First-principles data

When La<sub>4</sub>AsTe<sub>7</sub> (P-4m2, tetragonal) is calculated with DFT (PBEsol), the density of states within about 0.4 eV of the Fermi level is 0.211 states/eV per atom, the shear modulus (Hill average) is 31.03 GPa, the Young's modulus (Hill average) is 79.69 GPa, the elastic constant C11 is 100.7 GPa, the elastic constant C12 is 58.13 GPa and the elastic constant C13 is 35.37 GPa. We ran MACE-MPA-0 (machine-learned potential) on carbon dioxide (CO<sub>2</sub>) (Fm-3m, cubic) (remark: doubtful: it includes the strain energy of another functional's geometry) and found that its energy relative to the R-3c structure is 3006 meV/atom. We ran EV93 on Pb<sub>4</sub>SnSTe<sub>4</sub> (I4/mmm, tetragonal) (remark: doubtful) and found that its mean electronic relative permittivity is 22.72 and its long-wavelength refractive index (mean over directions) is 4.767. We ran DFT (PBEsol) on rutile copper(II) fluoride (P4<sub>2</sub>/mnm, tetragonal) and found that its density is 5.019 g/cm³, its lattice constant a is 4.644 Å, its lattice constant c is 3.115 Å and its mean distance from the Cu site to its 6 nearest neighbours is 2.017 Å. Experiment gives CuF2 (P21/c) a density of 4.85 g/cm³. We ran DFT (r2SCAN) on ordered SrZn<sub>2</sub>Ge<sub>0.5</sub>Si<sub>1.5</sub> (P-4m2, tetragonal) (+2% biaxial strain in the (001) plane) and found that its lattice constant a is 4.387 Å, its lattice constant c is 10.37 Å, its density is 4.939 g/cm³, its mean distance to the nearest neighbour is 2.676 Å, its shortest distance from Ge to its first shell of neighbours is 2.598 Å and its longest distance from Ge to its first shell of neighbours is 2.598 Å. We ran DFT (r2SCAN) on Sr3Zn4Si2 (C2/m) and found that its density of states within about 0.2 eV of the Fermi level is 0.446 states/eV per atom. When MoSnPtS<sub>6</sub> (P3m1, trigonal) is calculated with r2SCAN+rVV10, the density of states within about 0.2 eV of the Fermi level is 0.172 states/eV per atom. When CdH<sub>12</sub>TeO<sub>9</sub> (R3, rhombohedral) (at 3 GPa) is calculated with DSH, the computed band gap is 7.76 eV. When C<sub>11</sub>H<sub>13</sub>ClN<sub>2</sub>O (P-1, triclinic) (+1% uniaxial strain along [100]) is calculated with r2SCAN+D4, the volume is 9.5 Å³ per atom. Experiment gives unstrained C11H13ClN2O (P-1) a volume of 9.93 Å³/atom (296 K, diffraction). When CePt (Pm-3m, cubic) is calculated with WC, the density of states within about 0.2 eV of the Fermi level is 3.103 states/eV per atom, the mean Fermi velocity is 1.869 10⁵ m/s and the largest spin moment on one atom is 0.016 μB. We ran DFT (PBEsol) on NaSbV4O12 (P-1) (+3% biaxial strain in the (001) plane, other dimensions held) and found that its mean electron effective mass is 3.04 electron masses. When ordered Mo<sub>0.5</sub>W<sub>0.5</sub>RhCo<sub>2</sub> (Amm2, orthorhombic) is calculated with vdW-DF-cx, the net magnetic moment is 0.15 μB per atom. We ran DFT (PBEsol) on YSc<sub>3</sub>BN<sub>5</sub> (Imm2, orthorhombic) and found that its volume is 11.5 Å³ per atom. When Ga<sub>4</sub>Al<sub>3</sub>P<sub>6</sub>As (R3m, rhombohedral) is calculated with hybrid DFT (HSE06), the computed smallest direct gap is 2.482 eV. When YRu2Li3 (P6/mmm) is calculated with DFT (r2SCAN), the volume is 16.3 Å³ per atom. When BaMg<sub>2</sub>Ni<sub>3</sub> (P4/mmm, tetragonal) is calculated with DFT (PBEsol), the bulk modulus is 62 GPa.